Calculated properties

| crystal | space group | experimental value | theory | mean atomic volume [Å3/atom] |
|---|---|---|---|---|
| tetragonal GaCr | P4/nmm | GaCr (R-3m): volume = 13.78 Å³/atom (diffraction) | r²SCAN | 12.9 |
| cubic Tl12Mn | Im-3 | - | r²SCAN | 29.0 |